First-principles data

SevenNet-0+D3(BJ) (machine-learned potential) gives Ga<sub>2</sub>AlAs<sub>2</sub>Sb (space group No. 44) a volume of 24.7 Å³ per atom.
r2SCAN meta-GGA gives Pu<sub>4</sub>Se<sub>3</sub>S (space group No. 221) a volume of 25.4 Å³ per atom.
DFT (PBEsol) predicts that distrontium cuprate (space group No. 71) (remark: doubtful: it relaxed to a cell whose proportions differ from the given one's by over 8%) has a volume of 14.3 Å³ per atom. Measurements on it find a volume of 14.54 Å³/atom (diffraction).
EAM (force field) gives Ta6WCo5 (space group Immm) (remark: not the ground state) a volume of 14.8 Å³ per atom.
MS0 gives TiP<sub>4</sub> (space group No. 15) a volume of 17.2 Å³ per atom.
rVV10 gives molybdenum nitride trichloride (space group No. 2) a volume of 24.6 Å³ per atom. In the lab, it shows a volume of 24.49 Å³/atom (diffraction).
DFT (PBEsol) gives UGe<sub>3</sub> (space group No. 221) a volume of 17.8 Å³ per atom. In the lab, it shows a volume of 18.60 Å³/atom (diffraction).
PET-MAD-S 1.6 (machine-learned potential) gives YRe4Si2 (space group P42/mnm) a volume of 15.8 Å³ per atom.
SevenNet-l3i5 (machine-learned potential) predicts that Zr3TiPd12 (space group P-3m1) has a volume of 16.2 Å³ per atom.
DFT (PBEsol) predicts that Sc4HfN4 (space group R-3m) has a volume of 12.7 Å³ per atom.
DFT (PBEsol) gives BaTeSe<sub>2</sub> (space group No. 99) a volume of 30.4 Å³ per atom.
r2SCAN+rVV10 predicts that TiSnPtSe6 (space group P312) has a volume of 24.3 Å³ per atom.
r2SCAN meta-GGA gives Ti<sub>3</sub>Mo<sub>2</sub>C<sub>5</sub> (space group No. 12) a volume of 10.1 Å³ per atom.
r2SCAN meta-GGA predicts that Ca<sub>2</sub>RuCuZn<sub>6</sub> (space group No. 12) has a volume of 19.6 Å³ per atom.
HSE06 hybrid DFT predicts that monoclinic Rb₃KZn₂SnPb (space group Pm) has a volume of 40.0 Å³ per atom.
r2SCAN meta-GGA gives Y<sub>4</sub>CoNi<sub>2</sub>Ga (space group No. 25) a volume of 20.9 Å³ per atom.